compound & symmetry & case & method & remark & result & expt. \\
\hline
B2 Fe1 Mn1 & Pmn2$_{1}$ & - & DFT (PBEsol) & - & net magnetic moment μ 0.77 Bohr magnetons per atom & B2 Fe1 Mn1 (alloy, Pnma): saturation moment per atom 0.6816 μB (magnetometry) \\
Hf1 O4 Ti1 & I4$_{1}$/a & - & DFT (PBEsol) & - & ω$_{max}$(Γ) of the simulation cell 771.8 cm-1 & - \\
10H-PbI$_{2}$ & - & - & r2SCAN+rVV10 & doubtful: it includes the strain energy of another functional's geometry & heat of formation -1.00 eV atom⁻¹ & PbI2 (CdI2 type, P-3m1): formation enthalpy -41.85 kcal/mol (298 K) \\
HfSn2GeO8 & Immm & In substituting for Sn, 1 in 4 & DFT (PBE) & - & ΔE$_{sub}$ 2.18 eV & - \\
Al4 As3 P1 & Cm & - & GFN1-xTB (tight binding) & - & polycrystalline longitudinal elastic wave velocity v$_{l}$ 5.555 km s⁻¹; transverse sound velocity v$_{t}$ of the polycrystalline aggregate 2.940 km s⁻¹; elastic Debye temperature θ$_{D}$ 351.7 K & - \\
L12 PtAu$_{3}$ & - & - & DFT-LDA & - & DOS within ~0.4 eV of E$_{F}$ 0.449 states/eV per atom; ΔE$_{mix}$ vs. Fm$\bar{3}$m Pt and Fm$\bar{3}$m Au 35.24 meV/atom & - \\
Nb1 Se4 Y1 & P2/m & isolated sheet, N = 3 layers & PBE+D3(BJ) & - & cleavage energy 0.54 J m⁻² & - \\
In2Ga2AlN5 & R3m & neutral Ga vacancy (site 2 of 2), 40-atom cell & DFT-LDA & - & average nearest-neighbor outward relaxation at the defect site 0.122 Å; maximum displacement of a host atom from its unrelaxed position 0.138 Å & - \\
ZrNCl & R-3m & sheet, 2 layers & rev-vdW-DF2 & - & average electron effective mass 0.58 m_0 & - \\
Al2PAs & R3m & - & DFT (PBEsol) & - & a-axis lattice constant 3.944 Å; length of lattice vector c 19.33 Å & - \\
Bi1 S1 Sb1 Te2(010) slab & C2/m & d$_{slab}$ = 4.2 Å & DFT-LDA & - & VBM depth below vacuum 5.26 eV & - \\
scheelite-type YVO$_{4}$(001) slab & - & d$_{slab}$ = 8.5 Å & DFT (PBE) & - & conduction band minimum below the vacuum level 4.62 eV & - \\
BaSrHf2O6 & P4/mmm & - & MACE-MPA-0+D3(BJ) (machine-learned potential) & - & heat of formation -3.62 eV atom⁻¹ & - \\
InAl3As4 & Cm & (010) surface, 6.1 Å film & DFT (PBEsol) & - & conduction band minimum below the vacuum level 4.98 eV & - \\
antifluorite K2PtCl6 & Fm-3m & (111) surface, 17.3 Å film & DFT (PBE) & - & average nearest-neighbor distance ⟨d$_{NN}$⟩ 2.589 Å; distance between the top and bottom atomic planes of the slab 14.28 Å; minimum distance between any two atoms 2.343 Å & - \\
wurtzite ZnTe & P63mc & - & AM05 & - & volume 29.1 Å³ per atom & volume 27.59 Å³/atom (diffraction) \\